Calculated properties

According to BLYP, PrFe4P12 in No. 204 has an elastic constant C33 of 266 GPa, an elastic constant C44 of 102 GPa and an elastic constant C66 of 102 GPa.
At the revTPSS level, Tb3Fe5O12 in No. 230 shows an elastic constant C33 of 252 GPa, an elastic constant C44 of 66.5 GPa and an elastic constant C66 of 66.5 GPa.
According to r2SCAN+D4, Ti3SiC2 MAX phase has an elastic constant C33 of 380 GPa, an elastic constant C44 of 162 GPa and an elastic constant C66 of 148 GPa.
According to DFT-PBEsol, NdB6 in Pm-3m has an elastic constant C33 of 479 GPa, an elastic constant C44 of 66.9 GPa and an elastic constant C66 of 66.9 GPa. Experimentally, it has a C44 of 59 GPa (single crystal, 200 K, ultrasonic).
According to revPBE, cubic Y2O3 in Ia-3 has an elastic constant C33 of 201 GPa, an elastic constant C44 of 67.5 GPa and an elastic constant C66 of 67.5 GPa. Experiment gives it a C44 of 67 GPa (cubic, single crystal, 298 K).
According to DFT-r2SCAN, perovskite KMgF3 has an elastic constant C33 of 155 GPa, an elastic constant C44 of 51.6 GPa and an elastic constant C66 of 51.6 GPa. As measured, it has a C44 of 50 GPa (298 K, ultrasonic pulse superposition).
At the optB86b-vdW level, half-Heusler HfCoSb shows an elastic constant C33 of 287 GPa, an elastic constant C44 of 74.9 GPa and an elastic constant C66 of 74.9 GPa.
According to DFT-PBE, Ce7Ni3 in No. 186 has an elastic constant C33 of 82.7 GPa, an elastic constant C44 of 16.8 GPa and an elastic constant C66 of 16.0 GPa.
According to DFT-HSE06, bromargyrite (AgBr) has an elastic constant C33 of 52.5 GPa, an elastic constant C44 of 8.4 GPa and an elastic constant C66 of 8.4 GPa. Measurements on it find a C44 of 7.2 GPa (300 K).
At the r2SCAN+D3 level, pyrite-type NiS2 in Pa-3 shows an elastic constant C33 of 202 GPa, an elastic constant C44 of 70.9 GPa and an elastic constant C66 of 70.9 GPa.
At the revPBE level, fcc Ca in No. 225 shows an elastic constant C33 of 21.3 GPa, an elastic constant C44 of 13.9 GPa and an elastic constant C66 of 13.9 GPa. In the lab, it shows a C44 of 16 GPa.
According to PBE0, rock-salt CsF in Fm-3m has an elastic constant C33 of 40.8 GPa, an elastic constant C44 of 8.1 GPa and an elastic constant C66 of 8.1 GPa. In the lab, it shows a C44 of 7.03 GPa (NaCl structure, single crystal, 298 K, adiabatic, ultrasonic).
At the rVV10 level, Cs2AgBiCl6 double perovskite in No. 225 shows an elastic constant C33 of 52.3 GPa, an elastic constant C44 of 7.6 GPa and an elastic constant C66 of 7.6 GPa. When it is measured, the C44 is 8.6 GPa (give or take 1, at 293 K, by Brillouin light scattering, on a single crystal).
At the DFT-r2SCAN level, B2 YMg in Pm-3m shows an elastic constant C33 of 59.1 GPa, an elastic constant C44 of 44.0 GPa and an elastic constant C66 of 44.0 GPa. In experiments on YMg (Pm-3m), the C44 is 39 GPa.
According to vdW-DF3-opt2, sanmartinite (ZnWO4) has an elastic constant C33 of 282 GPa, an elastic constant C44 of 67.0 GPa and an elastic constant C66 of 27.4 GPa.
According to BLYP, chalcopyrite CuGaSe2 in No. 122 has an elastic constant C33 of 72.1 GPa, an elastic constant C44 of 36.5 GPa and an elastic constant C66 of 36.5 GPa.